DFT results

[HSE06@PBE] In2SeS (P-3m1): calculated direct band gap = 1.237 eV
[HSE] BiSbSe₂Te (R3m), 2D sheet, 2-layer-thick film: calculated direct band gap = 0.679 eV; vs observed: bulk BiSbSe2Te (alloy, R-3m): band gap 0.16 eV (300 K, onset of infrared transmittance)
[HSE06@PBE] zincblende SnC: calculated direct band gap = 1.539 eV
[HSEsol] (112̄0)-oriented RbPb₂AsBr₂ surface (P6̄m2), film thickness 6.4 Å: calculated direct band gap = 1.100 eV
[HSE06@PBE] InSb, (110)-oriented slab, thickness ≈ 9 Å, As substituted for the outermost Sb: calculated direct band gap = 1.081 eV
[rSCAN] (112̄0)-oriented CuGaTe₂ surface (R3̄m), film thickness 4.0 Å: calculated direct band gap = 1.704 eV; vs observed: bulk CuGaTe2 (chalcopyrite, I-42d): band gap 1.18 eV
[HSE06@PBE] PbSbAsO6 (P312), (11-20) surface, 5.2 Å film: calculated direct band gap = 4.442 eV
[GGA-PBEsol] (112̄0)-oriented PbSiGe₂ surface (P3m1), film thickness 8.3 Å: calculated direct band gap = 0.557 eV
[HSE] HfPtS₄ (P2/m), 2D sheet, 3-layer-thick film (remark: doubtful: the cells may differ in a second way, such as a distortion that only some of them made, so their differences needn't come from the stated change): calculated direct band gap = 1.968 eV
[GGA-PBE] (001)-oriented orthorhombic LaScO₃ surface (Pnma), film thickness 11.3 Å: calculated direct band gap = 3.715 eV; vs observed: bulk LaScO3 (Pnma): band gap 6.0 eV (onset of optical conductivity)
[GLLB-SC] Cd3F2Br4 (I4/mmm): calculated direct band gap = 3.501 eV
[HSE06@PBE] Sb₂S₃ (Pnma): calculated direct band gap = 1.723 eV; vs observed: smallest direct gap 1.72 eV (single crystal, direct, optical absorption)
[GGA-PBEsol] high-temperature clinoenstatite (MgSiO₃), (001) surface, film thickness 7.4 Å: calculated direct band gap = 3.245 eV; vs observed: bulk MgSiO3 (enstatite, Pbca): band gap 8.8 eV (300 K, normal-incidence specular reflectance)
[DFT-LDA] SnPtS2Se2 (P2/m), sheet, 2 layers: calculated direct band gap = 1.187 eV
[HSE06@PBE] In₂AlAs₃ (I4̄m2): calculated direct band gap = 0.971 eV
[HSE06@PBE] ordered Ga₀.₂Al₀.₈As (Cm): calculated direct band gap = 2.406 eV
[HSE] trigonal Te (P3₁21): calculated direct band gap = 0.597 eV; vs observed: band gap 0.34 eV (direct)
[GGA-PBEsol] ZrGe2SiO8 (Cmmm): calculated direct band gap = 2.111 eV
[PBEsol0] Pb4SnSe5 (R-3m), (11-20) surface, 8.6 Å film: calculated direct band gap = 1.928 eV
[GGA-PBEsol] (110)-oriented rocksalt YN surface (Fm3̄m), film thickness 10.3 Å: calculated direct band gap = 0.553 eV; vs observed: bulk YN (Fm-3m): smallest direct gap 1.45 eV (powder, optical absorption edge)
[r²SCAN+D3(BJ)] Hf₂ZrS₄Te₂ (C2/m), 2D sheet, 1 layer thick: calculated direct band gap = 1.438 eV
[HSE06@PBE] (101̄0)-oriented In₅GaP₆ surface (P31m), film thickness 6.2 Å: calculated direct band gap = 2.013 eV
[GGA-PBE] (112̄0)-oriented KMgAs surface (P6₃mc), film thickness 4.5 Å: calculated direct band gap = 0.971 eV
[GGA-PBE] (010)-oriented baddeleyite-type TaNO surface, film thickness 5.1 Å: calculated direct band gap = 0.691 eV; vs observed: bulk TaNO (P21/c): smallest direct gap 2.67 eV (powder, optical)